| Formula | Space group | Case | Functional | Remark | Result | measured |
|---|---|---|---|---|---|---|
| TiNbS4 | Cmmm | - | GGA-PBEsol | - | calculated density 3.841 g/cm^3; average distance from each atom to its closest neighbor 2.378 Å; unit cell dimension a 8.311 Å; lattice parameter b 8.429 Å; cell length c 3.320 Å; mean distance d_avg of the 3 nearest atoms from the S site 2.413 Å | - |
| BrMnN | P-6m2 | at 1 GPa | rVV10 | not the ground state | volume per atom 18 Å3/atom | - |
| ordered PtGe0.5Si0.5 | Pmn21 | - | MACE-MPA-0 (machine-learned potential) | - | ΔEf -0.6 eV/atom | - |
| Ba2BiO6Ta | R-3 | -2% biaxial strain in the (0001) plane | GGA-PBE | - | strain energy per atom 8.863 meV per atom; average in-plane stress (tensile positive) -4.236 GPa | - |
| Na2PdC2 | P-3m1 | at 5 GPa | optB88-vdW | - | hole conductivity effective mass (directional harmonic mean) 1.803 m₀ | - |
| Al4GaInN6 | P3m1 | at 2.5 GPa | GGA-PBEsol | - | hole conductivity effective mass (directional harmonic mean) 0.769 m₀ | - |
| GaLiTe2 | R3m | on the lattice of LiInTe2 | GGA-PBE | - | average distance from each atom to its closest neighbor 2.678 Å; mean distance d_avg of the 4 nearest atoms from the Ga site 2.798 Å | - |
| HfO2 | Pca21 | - | GGA-PBE | - | G_VRH 104.8 GPa; Young's modulus (Voigt–Reuss–Hill average) 266.9 GPa; structural energy difference relative to the P42/nmc form -26.57 meV per atom; Poisson's ratio (Voigt–Reuss–Hill average) 0.274; polycrystalline longitudinal sound velocity 5.738 km s⁻¹ | HfO2 (P21/c): shear modulus 109.2 GPa (powder, sonic resonance at room temperature); HfO2 (monoclinic, P21/c): Young's modulus 240 GPa (298 K); HfO2 (phase not stated): Poisson's ratio 0.2 |
| Al3InN6Sc2 | Amm2 | - | GGA-PBE | - | hole conductivity effective mass (directional harmonic mean) 0.578 m₀ | - |
| Li2Lu | Fd-3m | - | WC | - | computed Eg 0.0 eV | - |
| HfTi2Si3 | Cmmm | at 12 GPa | GGA-PBEsol | - | volume per atom 14 Å3/atom | - |
| GaInLu3N5 | R3m | on the lattice of Sc3InGaN5 | GGA-PBE | - | computed Eg (direct) 1.237 eV | - |
| ZrSnSe4 | - | sheet | GGA-PBE | - | mean density of states in a window of roughly ±0.2 eV centred on EF 0.207 states/eV per atom | - |
| CrMo2N4Ti | P3m1 | at 2.5 GPa | WC | - | mean density of states in a window of roughly ±0.2 eV centred on EF 0.463 states/eV per atom | - |
| LaNaO6Zr2 | P4/mmm | at 4 GPa | r²SCAN | - | conduction-band effective mass 0.62 m₀ | - |
| In2Ga3P5 | R3m | - | r²SCAN | - | volume per atom 22 Å3/atom | - |